Simulation summary

r²SCAN run on Na3Li6Ba2Mg2 [P6/mmm] finished: density = 1.74 g/cm³, energy above competing phases = 116 meV/atom, cohesive energy = 1.46 eV/atom, states at Fermi level = 0.61 per eV per atom
r2SCAN+U run on MgCoO₂ [#33] finished: density = 4.02 g/cm³
r2SCAN+rVV10 run on t-LaNbO₄ finished: net magnetic moment = 0.00 μB per atom
r²SCAN run on Ni₈Pd₄Te₅ [#87] finished: net magnetic moment = 0.00 μB per atom
r2SCAN+rVV10 run on CaNi(CN)₂ [#160] finished: density = 3.23 g/cm³, cohesive energy = 5.58 eV/atom, states at Fermi level = 0.225 per eV per atom
r²SCAN run on CsAuO [I4/mmm] finished: volume = 27.0 Å³ per atom [experiment: volume 26.54 Å³/atom (diffraction)]
r²SCAN run on RbMnFeS₃ [#20] finished: gain of a non-collinear order over the lowest collinear one = 0.0 meV per magnetic atom, gain of a non-collinear order with the crystal held = 0.0 meV per magnetic atom, gain of a non-coplanar order over the lowest flat or collinear one = 0.0 meV per magnetic atom, gain of the lowest order found, collinear or not, over the try's own = 0.0 meV per magnetic atom, net moment per magnetic atom with spins free to turn = 0.00 μB, magnetisation with spins free to turn = 0.00 T
BEEF-vdW against the same structure run on NiAs-type BaO, compare: structure finished: energy in BEEF-vdW above the lower structure in its try's report = 31 meV per atom
r2SCAN+rVV10 run on Bi₂Se₂S [#62] finished: formation energy = -0.43 eV per atom
r2SCAN+rVV10 run on HgW₂Cl₆ [#225] finished: calculated band gap = 0.77 eV
HSE06 run on TlAg₃Te₂ [#12] finished: calculated least direct gap = 1.04 eV
HSE06 run on CuReO₄ [#82] finished: calculated least direct gap = 2.76 eV
HSE06 run on LaCeFe₂O₆ [#26] finished: volume = 12.1 Å³ per atom
HSE06 run on hexagonal K₃As finished: formation energy = -0.36 eV per atom [experiment: formation enthalpy -186.2 kJ/mol, or -0.4825 eV/atom (298 K)]
HSEsol run on Rb₂S₂ [#71] finished: calculated band gap = 2.74 eV
r2SCAN+rVV10 run on NaPaF₆ [#84] finished: density = 5.61 g/cm³, energy above competing phases = -52 meV/atom, cohesive energy = 5.53 eV/atom
r2SCAN+rVV10 run on NaNdSe₂ [#164] finished: density = 4.91 g/cm³, energy above competing phases = 57 meV/atom
r2SCAN+D4 run on As4S7 [P1] finished: formation energy = 0.01 eV per atom
r2SCAN+rVV10 run on BiGaO₃ [#161] finished: calculated band gap = 3.52 eV
Slack's formula on r2SCAN+rVV10's elastic constants run on SrZnOSe [#186] finished: lattice thermal conductivity at 300 K by Slack's formula = 4.2 W/(m K)
DD-r2SCANH with spin-orbit coupling run on CsAgTe [Cmcm] finished: calculated band gap = 3.24 eV
PBE run on LiTa2CN2 [P-3m1] finished: formation energy = -0.86 eV per atom
r2SCAN+rVV10 run on K₂TcBr₆ [#225] finished: density = 4.00 g/cm³, energy above competing phases = 6 meV/atom, cohesive energy = 3.20 eV/atom
r2SCAN+U run on CuMoF₄ [#109] finished: weak magnetisation μ0M = 1.9 mT